Calculated properties

Compound	Symmetry	Functional	Remark	Result	measured
Y3MnAu5	R-3	r2SCAN meta-GGA	the magnetic order is undecided	maximum local magnetic moment 4.21 μ_B; saturation magnetization 0.00 T; absolute value of the spin polarization at E_F 0.00 %; energy by which FM order is favored over the best competing order -4 meV per magnetic atom	-
Sc2CoCuSn2	Pmc21	r2SCAN meta-GGA	-	maximum local magnetic moment 1.49 μ_B; saturation magnetization 0.00 T; absolute value of the spin polarization at E_F 0.00 %; energy by which FM order is favored over the best competing order -59 meV per magnetic atom	-
Fe5CoGa2	Pbam	r2SCAN meta-GGA	-	maximum local magnetic moment 2.72 μ_B; saturation magnetization 1.72 T; absolute value of the spin polarization at E_F 1 %; energy by which FM order is favored over the best competing order 135 meV per magnetic atom	-
Ba3AlO5	I4/mcm	r2SCAN meta-GGA	-	maximum local magnetic moment 0.43 μ_B; saturation magnetization 0.08 T; absolute value of the spin polarization at E_F 100 %; energy by which FM order is favored over the best competing order 16 meV per magnetic atom	-
Rb2MnV2O7	P42/mnm	r2SCAN+U	-	maximum local magnetic moment 4.03 μ_B; saturation magnetization 0.00 T; energy by which FM order is favored over the best competing order -1 meV per magnetic atom	-
Co4RuAl	C2/m	r2SCAN meta-GGA	-	maximum local magnetic moment 1.30 μ_B; saturation magnetization 0.61 T	-
FeSi23O48	C2	r2SCAN meta-GGA	the magnetic order is undecided	maximum local magnetic moment 2.97 μ_B; saturation magnetization 0.05 T; energy by which FM order is favored over the best competing order 0.0 meV per magnetic atom	-
HoFeO3 (holmium ferrite)	Pnma	r2SCAN+rVV10	4f moments left out	maximum local magnetic moment 3.80 μ_B; saturation magnetization 0.00 T; energy by which FM order is favored over the best competing order -286 meV per magnetic atom	ordered moment 7.5 μB (for Ho, 1.25 K, neutron powder diffraction), saturation magnetisation 0.00917 T (orthoferrite, weak net moment of canted antiferromagnet)
Y4SiC2	Cmcm	r2SCAN+rVV10	the magnetic order is undecided	maximum local magnetic moment 0.06 μ_B; saturation magnetization 0.03 T; absolute value of the spin polarization at E_F 70 %	-
Bi16FeGe16Te47	P1	r2SCAN+rVV10	the magnetic order is undecided	maximum local magnetic moment 3.34 μ_B; saturation magnetization 0.02 T; energy by which FM order is favored over the best competing order -1 meV per magnetic atom	-
Sr7Al12WO24Se2	Cm	HSEsol	the magnetic order is undecided	maximum local magnetic moment 1.74 μ_B; saturation magnetization 0.06 T	-
ZnMnTi2O6	R3	HSE06 hybrid DFT	-	maximum local magnetic moment 4.17 μ_B; saturation magnetization 0.00 T; energy by which FM order is favored over the best competing order -3 meV per magnetic atom	-
Sr4Sn11WO16	P1	r2SCAN meta-GGA	-	maximum local magnetic moment 0.47 μ_B; saturation magnetization 0.00 T; energy by which FM order is favored over the best competing order -6 meV per magnetic atom	-
TiFeBe2	Fm-3m	r2SCAN meta-GGA	-	maximum local magnetic moment 2.35 μ_B; saturation magnetization 0.00 T; absolute value of the spin polarization at E_F 0.00 %; energy by which FM order is favored over the best competing order -37 meV per magnetic atom	-
PuNi2Ga	Pmma	r2SCAN+rVV10	-	maximum local magnetic moment 4.68 μ_B; saturation magnetization 0.00 T; absolute value of the spin polarization at E_F 0.00 %; energy by which FM order is favored over the best competing order -14 meV per magnetic atom	-
In8TcAs7S32	I-4	r2SCAN meta-GGA	the magnetic order is undecided	maximum local magnetic moment 1.02 μ_B; saturation magnetization 0.02 T; energy by which FM order is favored over the best competing order 0.0 meV per magnetic atom	-
Hf8NbTe7Se32	C2/m	vdW-DF-cx	the magnetic order is undecided	maximum local magnetic moment 0.46 μ_B; saturation magnetization 0.01 T	-
Ba6Fe8S15	I4/m	r2SCAN+rVV10	-	maximum local magnetic moment 3.29 μ_B; saturation magnetization 0.00 T; energy by which FM order is favored over the best competing order -123 meV per magnetic atom	-
La18Mn8GeSb36	C2	r2SCAN meta-GGA	-	maximum local magnetic moment 4.11 μ_B; saturation magnetization 0.00 T; absolute value of the spin polarization at E_F 0.00 %; energy by which FM order is favored over the best competing order -27 meV per magnetic atom	-
K2Cu3Ge5O14	P-1	r2SCAN+U	-	maximum local magnetic moment 0.71 μ_B; saturation magnetization 0.00 T; energy by which FM order is favored over the best competing order -2 meV per magnetic atom	-
MgZr2Cu	P4/mmm	r2SCAN meta-GGA	-	maximum local magnetic moment 0.50 μ_B; saturation magnetization 0.00 T; absolute value of the spin polarization at E_F 0.00 %; energy by which FM order is favored over the best competing order -11 meV per magnetic atom	-
Zn3Ni36RhO40	P-1	HSE06 hybrid DFT	the magnetic order is undecided	maximum local magnetic moment 1.69 μ_B; saturation magnetization 0.11 T; energy by which FM order is favored over the best competing order -96 meV per magnetic atom	-
Ba2MnO3	C2/c	r2SCAN meta-GGA	-	maximum local magnetic moment 3.60 μ_B; saturation magnetization 0.00 T; energy by which FM order is favored over the best competing order -182 meV per magnetic atom	-
VAl5	P6322	r2SCAN meta-GGA	-	maximum local magnetic moment 1.16 μ_B; saturation magnetization 0.00 T; absolute value of the spin polarization at E_F 0.00 %; energy by which FM order is favored over the best competing order -5 meV per magnetic atom	-